Computed values

ErCd4 [Imma] by r2SCAN meta-GGA -> density 9.01 g/cm³, energy above competing phases 24 meV/atom, states at Fermi level 0.55 per eV per atom
HoFe2Si2 [I4/mmm] by r²SCAN+DMFT at 600 K with a fixed double counting, paramagnetic, with an assumed rate for phonons -> resistivity at 600 K by DMFT 99 μΩ cm
NaAlTi$_{3}$O$_{8}$(110) [Cm] by r2SCAN meta-GGA -> surface energy 1.02 J/m2
La$_{11}$V$_{4}$O$_{26}$ [P-1] by r2SCAN meta-GGA -> density 5.43 g/cm³, energy above competing phases -6 meV/atom, cohesive energy 6.77 eV/atom
Rh$_{2}$TeO$_{6}$ [Pnnm] by r²SCAN+U -> lattice thermal conductivity along a at 300 K by the Boltzmann equation in r2SCAN+U 27.79 W/(m K), lattice thermal conductivity along b at 300 K by the Boltzmann equation in r2SCAN+U 33.04 W/(m K), lattice thermal conductivity along c at 300 K by the Boltzmann equation in r2SCAN+U 41.44 W/(m K), lattice thermal conductivity in its best direction at 300 K by the Boltzmann equation in r2SCAN+U 41.44 W/(m K), free path beyond which half of the heat is carried at 300 K by the Boltzmann equation in r2SCAN+U 87.8 nm, mean lattice thermal conductivity with one isotope of each element at 300 K by the Boltzmann equation in r2SCAN+U 34.70 W/(m K)
Y$_{2}$AlGe$_{3}$(101) [Pnma] by r2SCAN meta-GGA -> surface energy 0.87 J/m2
LaNi$_{2}$Si$_{2}$ [I4/mmm] by r2SCAN meta-GGA -> formation energy -0.78 eV/atom
Ac$_{3}$Bi$_{2}$Te [Immm] by GGA-PBEsol -> formation energy -1.21 eV/atom
cobalt(II,III) oxide (Co$_{3}$O$_{4}$) [Fd-3m], gap: own, wavelength: 365, period: 100, width: 30, height: 150 by Meep, on r²SCAN -> wire-grid extinction ratio at 365 nm 16.4 dB, wire-grid transmittance at 365 nm 68 %
La$_{3}$Pd$_{4}$ [R-3] by r2SCAN meta-GGA -> formation energy -0.86 eV/atom
Ga$_{2}$TeS$_{2}$ [I4$_{1}$md] by r²SCAN, of the electrons alone, at long wavelengths -> birefringence 0.084, refractive index 2.417
alpha-lithium gallate by HSE06 hybrid DFT -> calculated least direct gap 6.15 eV, calculated band gap with spin-orbit coupling 5.95 eV, density 5.13 g/cm³, energy above competing phases 62 meV/atom [measured: LiGaO2 (Pna21): optical gap 5.6 eV (at an unstated temperature, on a sample made by ion exchange); LiGaO2 (orthorhombic, Pna21): band gap 5.6 eV; LiGaO2 (orthorhombic, class 2mm, Pna21): density 4.19 g/cm³]
Y$_{4}$RuIn$_{3}$ [P4/mmm] by r2SCAN meta-GGA -> volume 24.7 Å³/atom
YVB$_{4}$(010) [Pbam] by r2SCAN meta-GGA -> surface energy 2.80 J/m2
As4S10 [R3c] by DD-RSH-CAM with spin-orbit coupling -> calculated band gap 4.00 eV [measured: As4S10 (amorphous): optical gap 2.2 eV (optical absorption edge)]
CuPdO$_{2}$ [Pmmm] by r2SCAN meta-GGA -> volume 11.7 Å³/atom
Hf3Sn [Cmcm], (221) surface by r2SCAN meta-GGA -> surface energy 1.65 J/m2
silver bismuth tungstate (AgBiW$_{2}$O$_{8}$) [C2/m] by r2SCAN meta-GGA -> calculated Kane energy of the transition across the least direct gap 0.17 eV
Zr$_{4}$CuAl(110) [I422] by r2SCAN meta-GGA -> surface energy 1.94 J/m2
Rb$_{3}$BiO$_{3}$(221) [P2$_{1}$3] by r2SCAN meta-GGA (remark: may be polar) -> surface energy 0.33 J/m2
LaFeTeO$_{6}$ [P-31c] by r2SCAN meta-GGA -> largest atomic moment 3.94 μB, magnetisation 0.00 T, lead of parallel spins over the best other order -5 meV per magnetic atom
Nb$_{4}$CoSi [P4/mcc] by r²SCAN, for the best-conducting or the mean polarisation (remark: above a zero of ε1 at 0.60 eV that is too damped to count) -> energy of the lowest plasmon for the best-conducting or the mean polarisation 19.67 eV
NbSi(101) [Cmcm] by r2SCAN meta-GGA -> surface energy 1.44 J/m2
Ta$_{5}$B$_{6}$(081) [Cmmm] by r2SCAN meta-GGA -> work function 4.66 eV